Simulation summary

AgSeO3 (P-1) by vdW-DF3-opt2 → volume 16.1 Å³ per atom
BaCaO2 (P4/mmm) by TM → volume 18.0 Å³ per atom
Mg4La2PtAg (Amm2) by r2SCAN+D3(BJ) → volume 23.8 Å³ per atom
Fr6Rb2Cu5Ag3 (Fmmm) by r2SCAN → volume 41.5 Å³ per atom
KRb5Au2Br4 (#12) by PBEsol → volume 39.5 Å³ per atom
Sc2Cu3 (#139) by HISS → volume 16.2 Å³ per atom
Ce4Cu4O4TeS3 (I4mm) by SevenNet-0 (machine-learned potential) → volume 16.9 Å³ per atom
La6BiSbO6 (#8) by r2SCAN → volume 22.3 Å³ per atom
YAuSi (#187) by SevenNet-0 (machine-learned potential) → volume 21.0 Å³ per atom [expt.: YAuSi (P63mc): volume = 20.03 Å³/atom (diffraction)]
WMoSTe2Se (Pm) by rev-vdW-DF2 → volume 22.9 Å³ per atom
InGa2N3 (Pmn21) by r2SCAN → volume 12.7 Å³ per atom
MgYPt2 (#225) by r2SCAN → volume 18.7 Å³ per atom
HfPTe (Immm) by MACE-MPA-0 (machine-learned potential) → volume 22.9 Å³ per atom
Fe8Ni2InGa3 (Pm) by PBEsol → volume 11.9 Å³ per atom
HgZn2S3 (#36) by PET-OMAD-S (machine-learned potential) → volume 21.0 Å³ per atom
FrRuF6 (#166) by HSE06 → volume 20.4 Å³ per atom
HfPdGe (Cmc21) by PET-OMAD-S (machine-learned potential) → volume 17.0 Å³ per atom
ZrSi2 (#11) by AM05 → volume 16.2 Å³ per atom [expt.: ZrSi2 (Cmcm): volume = 16.79 Å³/atom (diffraction)]
Au4InSb3 (Cmmm) by r2SCAN → volume 23.0 Å³ per atom
rhombohedral perovskite LaGaO3 by HSE06 → volume 11.7 Å³ per atom [expt.: volume = 11.91 Å³/atom (diffraction)]
ZrGe2N4 (#122) by r2SCAN → volume 11.8 Å³ per atom
GdRu4Sn6 (I-42m) by SevenNet-l3i5 (machine-learned potential) → volume 21.6 Å³ per atom
Y3PdAl3Si2 (#189) by PBEsol → volume 18.9 Å³ per atom
AuCuAg2 (#123) by EAM (force field) → volume 15.8 Å³ per atom